{"compound": "orthorhombic ordered Sn0.25Si0.75", "space_group": "Fmm2", "system": "biaxial ε_∥ = -1.5%, (010) plane", "method": "PBE", "strain energy [meV/atom]": 4.650, "average in-plane stress (tensile positive) [GPa]": -1.993}
{"compound": "hexagonal TlTaSe4", "space_group": "P-6m2", "method": "r²SCAN+D3(BJ)", "V/N [Å³ per atom]": 24.2}
{"compound": "monoclinic Ni3In2Bi2", "space_group": "C2/m", "method": "r2SCAN", "minimum first-shell distance around Bi [Å]": 2.622, "d_max from Bi to its first coordination shell [Å]": 2.940}
{"compound": "hexagonal HfZrAl3C4", "space_group": "P-6m2", "method": "PET-OMat-S (machine-learned potential)", "formation energy [eV atom⁻¹]": -0.53}
{"compound": "orthorhombic ordered W0.5Mo0.5Si2", "space_group": "Cmmm", "system": "biaxial ε_∥ = +3%, (100) plane", "method": "PET-OMAD-S (machine-learned potential)", "min. optical phonon freq. at Γ (imag. as negative) [cm-1]": 158.4}
{"compound": "Ga3P2As", "space_group": "P3m1", "method": "PBEsol", "Hill-averaged shear modulus G_H [GPa]": 49.79, "modulus of elasticity (Hill average) [GPa]": 123.6, "C11 [GPa]": 154.6, "C12 [GPa]": 46.97, "C13 [GPa]": 37.24}
{"compound": "trigonal Ge2As2Te5", "space_group": "P-3m1", "method": "rSCAN", "remark": "doubtful: the gap is so narrow that the bands may be inverted", "CBM effective mass [m₀]": 0.06}
{"compound": "orthorhombic ordered Sc0.4In0.4Al0.2N", "space_group": "Imm2", "system": "+4.5% shear deformation between [100] and [010]", "method": "PBE", "average nearest-neighbor distance [Å]": 2.202, "minimum first-shell distance around In [Å]": 2.263, "d_max from In to its first coordination shell [Å]": 2.370}
{"compound": "orthorhombic Mo3Fe3Ge2", "space_group": "Pmmm", "method": "PBE", "D(E) averaged from about 0.2 eV below to about 0.2 eV above E_F [states/eV per atom]": 0.848, "spin polarization near E_F [%]": -30.42, "largest on-site spin moment [μB]": 2.334}
{"compound": "rock-salt TiN", "space_group": "Fm-3m", "system": "-0.75% biaxial strain in the (001) plane", "method": "GFN1-xTB (tight binding)", "V/N [Å³ per atom]": 9.1, "experiment": "unstrained TiN (Fm-3m): volume 9.51 Å³/atom (diffraction)"}
{"compound": "half-Heusler HoAuSn", "system": "biaxial ε_∥ = +1%, (001) plane", "method": "MACE-MPA-0 (machine-learned potential)", "V/N [Å³ per atom]": 25.4, "experiment": "unstrained HoAuSn (F-43m): volume 24.22 Å³/atom (diffraction)"}
{"compound": "SnSSe", "space_group": "Cm", "system": "+0.8% biaxial strain in the (001) plane", "method": "PBE+D3(BJ)", "V/N [Å³ per atom]": 24.3}